Calculated properties

Hf$_2$SrBaO$_6$ (No. 225) (+0.5% (111) biaxial strain) was studied in PET-MAD-S 1.6 (machine-learned potential), where its volume equals 14.4 Å³/atom. Within GGA-PBE, Ni$_2$GeSi (No. 26) (-1.5% (100) biaxial strain) is found to have a volume of 12.8 Å³/atom. When unstrained CdTeMoO6 (P-421m) is measured, the volume is 14.05 Å³/atom (diffraction). CdTeMoO$_6$ (No. 113) (-1% (001) biaxial strain) was studied in PBE+D3(BJ), where its volume equals 14.0 Å³/atom. MoW$_7$ (No. 12) was studied in EAM (force field), where its volume equals 15.9 Å³/atom. In the lab, PdMn (P4/mmm) shows a volume of 14.84 Å³/atom (diffraction). PdMn (No. 166) was studied in PET-OMat-S (machine-learned potential) (remark: not the ground state), where its volume equals 15.1 Å³/atom. Within PET-OMAD-S (machine-learned potential), BaPbTeSe (R3m) (+1% uniaxial strain along [0001]) is found to have a volume of 34.8 Å³/atom. In the lab, PbCl2 (Pnma) shows a volume of 25.91 Å³/atom (diffraction). PbCl$_2$ (lead chloride) (No. 164) was studied in DFT-LDA, where its volume equals 28.5 Å³/atom. GaInS$_3$ (No. 161) (+0.8% (0001) biaxial strain) was studied in PET-OMAD-S (machine-learned potential), where its volume equals 20.1 Å³/atom. Sn$_5$CdO$_6$ (No. 8) (at p = 10 GPa) was studied in MACE-MPA-0+D3(BJ) (machine-learned potential), where its volume equals 14.8 Å³/atom. AlScBi$_2$O$_6$ (No. 123) was studied in PET-OMAD-S (machine-learned potential), where its volume equals 11.8 Å³/atom. Ca$_4$PBiO (No. 107) (-0.5% (100) biaxial strain) was studied in GGA-PBE, where its volume equals 24.6 Å³/atom. Within PET-OMat-S (machine-learned potential), WTaN$_2$ (No. 25) is found to have a volume of 10.7 Å³/atom.